Calculated properties

compound; space group; system; method; remark; result; observed
CsAgZrF6; P312; neutral Ar interstitial, 27-atom cell; HSE; -; "computed max. energy gap near EF 5.547 eV; computed highest occupied to lowest unoccupied eigenvalue gap 5.547 eV"; -
PtSe2Te2Zr; No. 156; -; TM; -; mean density of states in a window of roughly ±0.4 eV centred on EF 0.234 states/eV per atom; -
Al2GeS; I-42d; (110) surface, 9.9 Å film; WC; doubtful: it includes the strain energy of another functional's geometry; surface formation energy 0.71 J m⁻²; -
As2CoLaNi(100); No. 119; film 4.1 angstroms in thickness; GGA-PBEsol; -; "average distance from each atom to its closest neighbor 2.362 angstrom; z_max − z_min of the slab's atomic positions 3.707 angstrom; minimum distance between any two atoms 2.256 angstrom"; -
CTaTi3; No. 12; point defect B_{C}, 1/6 substitution; SOGGA11; -; mean density of states in a window of roughly ±0.4 eV centred on EF 0.990 states/eV per atom; -
Y6CoI10; P-1; neutral Li interstitial, 34-atom cell; GGA-PBEsol; doubtful: the moment doesn't fit the electron count, so bands are partly filled on this k-mesh; "net magnetic moment of the simulation cell (spin only) 0.503 μ_B; largest local magnetic moment (spin contribution) 0.019 μ_B"; -
magnesium orthovanadate(0001); No. 166; film 9.1 angstroms in thickness; HSEsol; doubtful: it includes the strain energy of another functional's geometry; surface formation energy 1.68 J m⁻²; -
Ag2Al(001); No. 15; film 6.9 angstroms in thickness; GGA-PBEsol; -; computed electronic band gap 0.00 eV; -
Ba2BiTaO6; R-3; -; r2SCAN+rVV10; -; "computed max. energy gap near EF 2.901 eV; computed highest occupied to lowest unoccupied eigenvalue gap 2.901 eV"; Ba2BiTaO6 (R-3): band gap = 3.2 eV (film, 40 nm, optical absorption)
Fe4Ni7Pd; No. 2; -; GGA-PBEsol; -; computed electronic band gap 0.00 eV; -
Br2CdCl4RbSb; No. 5; -; optPBE-vdW; doubtful; orientationally averaged effective hole mass (harmonic average) 3.136 m0; -
Ti3WAl2C2; P3m1; Mo substituting for Ti (site 2 of 3), 1 in 12; HSE; -; ΔE_sub 1.08 eV; -
BaZn2Bi2; I4/mmm; -; HSE; -; mean density of states in a window of roughly ±0.4 eV centred on EF 0.225 states/eV per atom; -
In4MgSr5; No. 123; -; SCAN+rVV10; doubtful: it includes the strain energy of another functional's geometry; formation energy from the elements -0.51 eV/atom; -
NiAs-type barium monoxide; -; point defect Lu_{Ba}, 1/18 substitution; GGA-PBEsol; -; "lattice parameter a 3.723 angstrom; unit-cell parameter c 6.475 angstrom; mean dopant–neighbour distance over the 6 closest atoms 2.313 angstrom; relative change in volume per atom -2.166 %"; -
Ga3InPSb3; No. 1; -; SCAN+rVV10; doubtful: it includes the strain energy of another functional's geometry; formation energy from the elements -0.14 eV/atom; -
CuPd3Zn(110); No. 63; film 7.9 angstroms in thickness; r²SCAN; -; surface formation energy 1.72 J m⁻²; -
CuLaPdZn; No. 160; point defect v_{Cu}×, 32 atoms per supercell; HSE; -; mean density of states in a window of roughly ±0.4 eV centred on EF 0.508 states/eV per atom; -
Hf3Se10Ta2; No. 12; freestanding sheet, thickness of 2 layers; r2SCAN+rVV10; -; work function Φ 5.30 eV; -
Hg4SSe3Te2Zn2; No. 8; -; Stillinger-Weber (force field); -; bulk modulus K 55 GPa; -
Hf2Sn; -; (001)-oriented slab, ~14 Å thick, outermost Hf replaced by Nb; GGA-PBEsol; -; work function Φ 3.75 eV; -
NbO4Sr2(100); No. 139; film 6.0 angstroms in thickness; r²SCAN; -; surface formation energy 1.11 J m⁻²; -
MgN4WZn2(100); No. 121; film 11.7 angstroms in thickness; r²SCAN; -; valence band maximum below the vacuum level 5.92 eV; -
CaNiSi3(100); No. 107; film 4.0 angstroms in thickness; HSE12s; -; computed electronic band gap 0.00 eV; -
Ag3Ga2; -; (0001) film, about 11 Å thick, with In for the outermost Ga; r²SCAN; doubtful: this method may have relaxed the cell to another structure than the given one; mean density of states in a window of roughly ±0.2 eV centred on EF 0.298 states/eV per atom; -
Ag3Mg2Sc3; No. 2; point defect Mg_{Ag}× (8-fold site), 32-site supercell, all Δμ = 0 relative to the elemental phases; HSE; doubtful: it includes the strain energy of another functional's geometry; E_form 0.54 eV; -
As7Ga8P; No. 42; point defect Ge_{As} (site 1 of 3), 1/21 substitution; r²SCAN; -; "lattice parameter a 7.980 angstrom; unit cell dimension b 15.92 angstrom; unit-cell parameter c 11.29 angstrom; mean dopant–neighbour distance over the 4 closest atoms 2.413 angstrom; relative change in volume per atom 0.037 %"; -
Ag2Fe5NiPt2; No. 25; -; HISS; doubtful: it includes the strain energy of another functional's geometry; alloy formation enthalpy from the Pmmm parent compounds Fe5Pt4Ni and Fe5Ag4Ni -28.83 meV per atom; -
La5YIn6; C2/m; -; GGA-PBEsol; doubtful: it relaxed to a cell whose proportions differ from the given one's by over 8%; mean density of states in a window of roughly ±0.4 eV centred on EF 0.728 states/eV per atom; -
wurtzite InP; P63mc; Li substituting for In, 1 in 18; r²SCAN; -; "lattice parameter a 4.143 angstrom; unit-cell parameter c 6.852 angstrom; mean dopant–neighbour distance over the 4 closest atoms 2.476 angstrom; relative change in volume per atom -0.952 %"; -
Ge2MgO6Sn(001); No. 15; film 10.7 angstroms in thickness; HSE; -; electron affinity (EA) 2.77 eV; -
Mo2Ti2V(0001); No. 166; film 4.5 angstroms in thickness; r2SCAN+SOC; -; computed electronic band gap 0.00 eV; -